Computed values

PbO in P4/nmm by SevenNet-0 (machine-learned potential) (remark: doubtful: it includes the strain energy of another functional's geometry) -> E_form -1.10 eV/atom [lab value: formation enthalpy -219 kJ/mol (litharge, 298 K)]
GaInNSb in Pmm2 by SevenNet-0 (machine-learned potential) (remark: doubtful: it relaxed to a cell whose proportions differ from the given one's by over 8%) -> E_form 0.09 eV/atom
WCuBa2Se6 in I4/m by PET-OMat-S (machine-learned potential) -> E_form -0.85 eV/atom
NiAs-type PtSb in P63/mmc, started as P63/mmc by LAK -> E_form -0.40 eV/atom [lab value: formation enthalpy -105 kJ/mol (298.15 K, direct synthesis calorimetry)]
Ba3Mg2Hf3Bi10 in Amm2 by PBE -> E_form -0.24 eV/atom
Li4NbCu3O8 in C2/m by r2SCAN (remark: doubtful: it includes the strain energy of another functional's geometry) -> E_form -1.73 eV/atom
ordered In0.25Al0.75As in Amm2 by LDA (remark: doubtful: it includes the strain energy of another functional's geometry) -> E_form -0.39 eV/atom
Sn2CaSrO6 in I-42m by PBEsol (remark: doubtful: it includes the strain energy of another functional's geometry) -> E_form -2.32 eV/atom
ScGe2SbTe5 in P3m1 by LDA -> E_form -0.41 eV/atom
Cu2PbSnS5 in P3m1 by rSCAN (remark: doubtful: it includes the strain energy of another functional's geometry) -> E_form -0.25 eV/atom
SnZn2O4 in Pbam by MACE-MPA-0 (machine-learned potential) -> E_form -1.64 eV/atom
AlCo2Ir in P4/mmm by LDA (remark: doubtful: it includes the strain energy of another functional's geometry) -> E_form -0.26 eV/atom
clinopyroxene MgCaSi2O6 by SevenNet-0 (machine-learned potential) -> E_form -2.97 eV/atom [lab value: formation enthalpy -3201.5 kJ/mol, or -3.3181 eV/atom (diopside, 298 K)]
Hg2Zn3S3Se2 in R3m by PBE -> E_form -0.48 eV/atom
VHfSi2 in Pmmm by PBE -> E_form -0.31 eV/atom
cubic perovskite ZrBaO3 by MACE-MPA-0 (machine-learned potential) -> E_form -3.38 eV/atom [lab value: formation enthalpy -1780 kJ/mol (298 K, Barin's thermochemical tables)]